First-principles data

Within PBE0, double perovskite EuBa$_2$SbO$_6$ is found to have a spin moment of Eu of 5.87 μB. Within rVV10, calcite calcium carbonate is found to have an isotropic shear modulus of 32.9 GPa, an isotropic Young's modulus of 87.3 GPa, an isotropic Poisson's ratio of 0.324, an elastic constant C11 of 160 GPa, an elastic constant C12 of 65.8 GPa and an elastic constant C13 of 61.2 GPa. Measurements on it find a shear modulus of 32 GPa (calcite), a Young's modulus of 88.3 GPa (polycrystal, 298 K, pressed powder compact, extrapolated to zero porosity, four-point beam flexure), a Poisson's ratio of 0.316 (calcite, 298 K, Hill average from measured single-crystal stiffnesses, ultrasonic pulse), a C11 of 137.4 GPa (calcite, single crystal, 298 K), a C12 of 53.9 GPa (calcite) and a C13 of 53.4 GPa (calcite, single crystal, 298 K). orthorhombic tritantalum pentanitride was studied in optB88-vdW, where its volume equals 13.0 Å³ per atom. In experiments on it, the volume is 12.73 Å³/atom (diffraction). Within DFT (PBE), Heusler SnTiRu$_2$ [Fm$\bar{3}$m, no. 225] is found to have a volume of 15.6 Å³ per atom. orthorhombic strontium metaplumbate [Pnma, no. 62] was studied in PBE0, where its lattice constant a equals 5.975 Å, its lattice constant b equals 8.322 Å and its lattice constant c equals 5.850 Å. When it is measured, a = 5.952 Å (14 K, powder XRD, on the paper's own axes). Within BLYP, chalcopyrite zinc germanium diphosphide [I$\bar{4}$2d, no. 122] is found to have a volume of 21.7 Å³ per atom. As measured, it has a volume of 20.05 Å³/atom (diffraction). AlHfAu$_2$ [Fm$\bar{3}$m, no. 225] was studied in r2SCAN+rVV10, where its lattice constant a equals 6.550 Å. Measurements on it find a = 6.55 Å (Cu2AlMn type, from two-phase alloy of this nominal composition, X-ray powder diffraction). Within optB86b-vdW, osmium digermanide [C2/m, no. 12] is found to have a theoretical band gap of 0.00 eV. Within DD-RSH-CAM, calcium aluminum silicon nitride [Cc, no. 9] (on the r2SCAN structure) is found to have a theoretical least direct gap of 5.77 eV. In experiments on CaAlSiN3 (alloy, Cmc21), the band gap is 5.0 eV. Within vdW-DF3-opt2, Zr2Co [I4/mcm] is found to have a spin moment of Zr of 0.00 μB and a spin moment of Co of 0.00 μB. Within r2SCAN+D4, Fe$_4$CaSb$_{12}$ skutterudite (remark: in its own antiferromagnetic order) is found to have a net moment of 0.00 μB per atom. Within rVV10, Ir2S3 [Pbcn] is found to have a theoretical band gap of 0.69 eV. geikielite (MgTiO3) [R-3] was studied in B3LYP, where its bulk modulus equals 171 GPa. When it is measured, the bulk modulus is 161 GPa (single crystal, high-pressure single-crystal X-ray diffraction). L12 Pd$_3$Y was studied in revTPSS, where its lattice constant a equals 4.065 Å. In experiments on it, a = 4.068 Å (diffraction). half-Heusler BiPdGd was studied in AM05 (remark: in its own antiferromagnetic order), where its net moment equals 0.00 μB per atom. Within optB88-vdW, LaPO4 [P21/c] is found to have an energy of formation of -3.24 eV per atom. As measured, LaPO4 (P21/c) has a formation enthalpy of -1912.5 kJ/mol (monoclinic, 298 K). Within optB88-vdW, rock-salt lanthanum monophosphide [Fm$\bar{3}$m, no. 225] is found to have an energy of formation of -1.67 eV per atom. Experiment gives it a formation enthalpy of -72.2 kcal/mol (NaCl type). cadmium dichloride [R$\bar{3}$m, no. 166] was studied in r2SCAN+D3, where its energy of formation equals -1.42 eV per atom. As measured, it has a formation enthalpy of -93 kcal/mol (291 K). Within r2SCAN-L, covellite copper(II) sulphide [P6$_3$/mmc, no. 194] is found to have a lattice constant a of 3.793 Å and a lattice constant c of 16.413 Å. In experiments on CuS (P63/mmc), a = 3.792, c = 16.34 Å (covellite, 298 K, X-ray diffraction). Within revPBE+D3, rock-salt zirconium(IV) carbide [Fm$\bar{3}$m, no. 225] is found to have an energy of formation of -0.95 eV per atom. In the lab, it shows a formation enthalpy of -197 kJ/mol (fcc metal sublattice, 298 K). Within DFT (LDA), Bi$_4$Pd$_3$Ce$_3$ [I$\bar{4}$3d, no. 220] is found to have a spin moment of Ce of 0.00 μB. Within DD-r2SCANH with spin-orbit coupling, gallium mononitride (on the r2SCAN structure) is found to have a theoretical band gap of 3.68 eV. When it is measured, the band gap is 3.4 eV (hexagonal). Within r2SCANh, Na$_2$MgC$_2$O$_6$ [R$\bar{3}$, no. 148] is found to have a lattice constant a of 4.915 Å and a lattice constant c of 16.234 Å. As measured, it has a = 4.946, c = 16.422 Å (diffraction). L12 Pt$_3$Sc [Pm$\bar{3}$m, no. 221] was studied in r2SCAN+D4, where its lattice constant a equals 3.966 Å. Experiment gives it a = 3.958 Å (ordered Cu3Au type).